BaPtAuBiSb(010) (P21/m, monoclinic), d_slab = 9.6 Å; LDA; electron work function 3.94 eV
Y3FeAg(010) (P21/m, monoclinic), d_slab = 3.8 Å; r2SCAN; electron work function 2.89 eV
YGeS(100) (I4/mmm, tetragonal), d_slab = 3.7 Å; PBEsol; electron work function 4.53 eV
Ag4In (R-3m), (10-11) surface, 7.7 Å film; HSE06; electron work function 3.97 eV
BeSnSb2(110) (I-42d, tetragonal), d_slab = 6.4 Å; rev-vdW-DF2; electron work function 4.85 eV
BaPd2Ge(11-20) (P63/mmc, hexagonal), d_slab = 6.6 Å; vdW-DF3-opt1; electron work function 3.32 eV
UNi2P2(100) (I4/mmm, tetragonal), d_slab = 5.6 Å; LDA (remark: doubtful); electron work function 4.25 eV
VCr8 (I4/mmm), (100) surface, 8.5 Å film; HSE12s; electron work function 3.79 eV
Ni3Ag3Sn2(11-20) (R-3m, rhombohedral), d_slab = 10.9 Å; r2SCAN; electron work function 4.58 eV
ordered CaMg1.5Zn0.5(10-10) (P63/mmc, hexagonal), d_slab = 5.3 Å; r2SCAN; electron work function 3.09 eV
IrGa2(10-10) (P-62m, hexagonal), d_slab = 12.3 Å; r2SCAN; electron work function 4.78 eV
MgLaCu2Ga2(11-20) (P-3m1, trigonal), d_slab = 8.5 Å; HSE06; electron work function 3.79 eV
Sc5SiTe4 (I4/m), (100) surface, 9.1 Å film; r2SCAN; electron work function 3.27 eV
SrMgAu2Ga2(10-10) (P-3m1, trigonal), d_slab = 3.9 Å; LDA; electron work function 3.98 eV
VPd2, slab cut parallel to the (100) plane, with a thickness of about 12 Å; PBEsol; electron work function 4.45 eV
ordered Ba2.5Ca0.5Mg2(101) (P4/mmm, tetragonal), d_slab = 8.4 Å; r2SCAN; electron work function 2.54 eV
NaCl-type indium monoselenide(001), d_slab = 17.4 Å; vdW-DF-cx; electron work function 4.37 eV; vs observed: InSe (R3m): work function = 4.5 eV ((001) face, XPS secondary-electron cutoff)
Mg4PdAl(100) (I422, tetragonal), d_slab = 16.8 Å; MS-B86bl; electron work function 3.38 eV
Ti2NbC, (100) film, about 10 Å thick (on the ordered crystal's own axes), with Al for the outermost Ti; HSE06; electron work function 4.35 eV
MoNi2Si3(11-20) (R3m, rhombohedral), d_slab = 3.7 Å; PBEsol; electron work function 4.70 eV
Zr8Cu (I4/mmm), (001) surface, 8.4 Å film; LDA; electron work function 3.20 eV
Ni5AlSe2, sheet; SCAN+rVV10; electron work function 4.94 eV
Y6RhZn5 (Cmmm), (010) surface, 14.8 Å film; optPBE-vdW; electron work function 3.66 eV
CaAu2AgAl2(11-20) (P-3m1, trigonal), d_slab = 6.6 Å; HSE06; electron work function 4.17 eV